Calculated properties

According to HSE06+D3(BJ), hexagonal ZnIn2S4 (P-3m1) has a theoretical widest gap near the Fermi level of 1.106 eV and a theoretical gap between filled and empty levels of 1.106 eV. Experimentally, ZnIn2S4 (hexagonal, P63mc) has a band gap of 2.4 eV (powder, UV-vis diffuse reflectance). At the DFT-PBEsol level, Mn-site vanadium (site 2 of 4) in Mn13Si3 (Pm-3m) (substitution level 1/26) (remark: doubtful) shows a substitution energy of -0.82 eV. At the r2SCAN+rVV10 level, a sheet of MoReS4 (Pmmn) (1 layer) shows a density of states within about 0.2 eV of the Fermi level of 0.535 states/eV per atom. According to DFT-HSE06, MgZrO3 (R-3) has a theoretical band gap of 6.31 eV. According to MACE-MPA-0 (machine-learned potential), GaCd2LiSeS3 (Cm) has a shear modulus (Hill average) of 17.39 GPa, a Young's modulus (Hill average) of 45.84 GPa, a highest zone-centre vibration of the computed cell of 323.1 cm⁻¹, an energy of mixing from LiCd2GaS4 and LiCd2GaSe4 in the I-42m structure of 3.865 meV/atom, a Poisson's ratio (Hill average) of 0.318 and a longitudinal speed of sound in a polycrystal of 3.999 km/s. At the SOGGA level, the (100) facet of Ti2CoGe2 (P4/mbm) (12.1 Å slab) shows a work function of 3.92 eV. According to DFT-PBEsol, the (010) surface of TaPt2Si3 (Pmc21) (9.3 Å film) has a work function of 4.12 eV. According to r2SCAN+rVV10, the (110) facet of Cu2PdY3 (P4/mmm) (9.7 Å slab) has a surface energy of 1.30 J/m2.